Formula	Space group	Case	Method	Remark	Result	experiment
CsNaCuP	P21/m	-	WC	-	atomic volume 27 Å³ per atom	-
CaZnIn	Pnma, #62	neutral vacant Ca site, calculated in a cell of 24 atoms	HSE	-	density of states within about 0.4 eV of the Fermi energy 0.371 states/eV per atom	-
ordered GeSe₀.₅Te₀.₅	Pmc2₁, #26	nanosheet, 3 ML	r²SCAN+rVV10	doubtful: the cells may differ in a second way, such as a distortion that only some of them made, so their differences needn't come from the stated change	VBM depth below vacuum 4.1 eV	-
SrTe	P6₃/mmc, #194	-	r²SCAN+SOC	doubtful: it includes the strain energy of another functional's geometry	heat of formation -2.0 eV per atom	-
Ba2SrV3O9	P-3m1	-	r²SCAN+D3(BJ)	-	density of states within about 0.4 eV of the Fermi energy 0.348 states/eV per atom; spin polarisation near the Fermi level 91.35 %; largest atomic spin magnetic moment 0.928 μB	-
cuprite Cu₂O	-	Ge substitutional on Cu, dopant: Ge, 12.5%	mBEEF	-	calculated HOMO-LUMO gap 0.000 eV	-
EuZnSbF	P4/nmm, #129	(101) surface, 7.7 Å slab	HSE12	-	calculated band gap 1.4 eV	-
InSnI₃	R3̄, #148	-	DFT-LDA	-	calculated band gap 1.7 eV	-
Ba3Hf2O7	I4/mmm	V substituting for Hf, 1 in 4	WC	doubtful	net spin magnetization integrated over the cell 1 μB	-
Ti3Ta2Nb2N7	Cm	neutral N vacancy (next to 3 Nb, 2 Ta and 1 Ti), 42-atom cell, from the pure elements	HSE	doubtful: it includes the strain energy of another functional's geometry	formation enthalpy 3.9 eV	-
12H-CdI2	P-3m1	sheet, 1 layer	N12	-	VBM depth below vacuum 6.1 eV	-
chalcopyrite CuBSe₂	-	Zr substitutional on Cu, 1 out of 8	MACE-MPA-0 (machine-learned potential)	-	ΔE_sub 0.1 eV	-
Pt₄Ni₄Ge₅Si₃	Cm, #8	neutral Pt on the Ge site (site 1 of 4), 32-atom supercell, referenced to the pure elements	PET-OMAD-S (machine-learned potential)	-	formation enthalpy 0.9 eV	-
Rh3Co4	Imm2	-	r²SCAN	doubtful	atomic volume 12 Å³ per atom	-
SrTiN₂	P4/nmm, #129	(100) surface, 13.5 Å slab	HSE12+SOC	-	calculated band gap 2.8 eV	bulk SrTiN2 (P4/nmm): band gap = 1.63 eV (polycrystal, optical absorption edge)
Y3Au2Al3	P-62m	-	PBEsol+SOC	-	density of states within about 0.4 eV of the Fermi energy 0.618 states/eV per atom	-